Simulation summary

crystal; symmetry; case; functional; volume [A^3/atom]; experiment
Cl8 Li6 Ni1; Fm-3m, No. 225; -; MACE-MPA-0 (machine-learned potential); 18; -
trigonal Te; -; +2% strain applied along the [1-100] axis; SevenNet-l3i5+D3(BJ) (machine-learned potential); 32; unstrained Te (P3221): volume 33.77 Å³/atom (diffraction)
lonsdaleite Si; -; (10-10) biaxial strain, ε = -1%; spline MEAM (force field); 20; unstrained Si (Fd-3m): volume 20.02 Å³/atom (diffraction)
Al1 B5 P6; Cm, No. 8; -; GFN1-xTB (tight binding); 13; -